First-principles data

According to r²SCAN, FrF3 in P212121 has a calculated E_g^dir of 2.82 eV, a calculated E_g^SOC of 2.65 eV and a calculated minimum direct band gap with spin-orbit coupling of 2.66 eV.
Experiment gives CsZr0.5W1.5O6 (alloy, Fd-3m) a band gap of 3.5 eV (diffuse reflectance). According to HSE, W₃ZrCs₂O₁₂ in C2 has a calculated E_g^dir of 4.42 eV, a calculated E_g^SOC of 4.35 eV and a calculated minimum direct band gap with spin-orbit coupling of 4.39 eV.